DFT results

Within r²SCANh, Sr6YAl(BO3)6 (R-3) is found to have a net magnetic moment μ of 0.00 Bohr magnetons per atom. Within HSE06+D3, Ge2Te3 (C2) is found to have a net magnetic moment μ of 0.00 Bohr magnetons per atom. SrAu3Al4 (P4/mmm) was studied in r²SCAN, where its net magnetic moment μ equals 0.00 Bohr magnetons per atom. Within r²SCAN, ZnIn2SeS3 (P1) is found to have a net magnetic moment μ of 0.00 Bohr magnetons per atom. K2Al2Sb2O7 (P-3m1) was studied in r²SCAN0, where its net magnetic moment μ equals 0.00 Bohr magnetons per atom. Within r²SCAN, Ni2MnIn (Fm-3m) is found to have a net magnetic moment μ of 1.22 Bohr magnetons per atom. Experiment gives it a saturation moment per atom of 1.143 μB (low-temperature magnetization). ordered Ba0.5Ca0.5ZrO3 (I4mm) was studied in r²SCAN+rVV10, where its net magnetic moment μ equals 0.00 Bohr magnetons per atom. Within r²SCAN, Sc4PtGa3 (Pmm2) is found to have a net magnetic moment μ of 0.00 Bohr magnetons per atom. SiS2 (P21/c) was studied in HSE06+D3, where its net magnetic moment μ equals 0.00 Bohr magnetons per atom. Within r²SCAN, Y2Se2S (Immm) is found to have a net magnetic moment μ of 0.00 Bohr magnetons per atom. Within r²SCAN+rVV10, Sr3Pd2 (R-3) is found to have a net magnetic moment μ of 0.00 Bohr magnetons per atom. LiSnS2 (R-3m) was studied in r²SCAN+rVV10, where its net magnetic moment μ equals 0.00 Bohr magnetons per atom. AlSiO3 (P-31m) was studied in r²SCAN+rVV10, where its net magnetic moment μ equals 0.00 Bohr magnetons per atom. Within r²SCAN+U, Sr2GdCu2NbO8 (I4/mcm) is found to have a net magnetic moment μ of 0.00 Bohr magnetons per atom. KBaGdMo3O12 (Cc) was studied in r²SCAN+U (remark: the magnetic order is undecided), where its net magnetic moment μ equals 0.00 Bohr magnetons per atom. Within r²SCAN+U, NiGeO3 (R3c) is found to have a net magnetic moment μ of 0.00 Bohr magnetons per atom.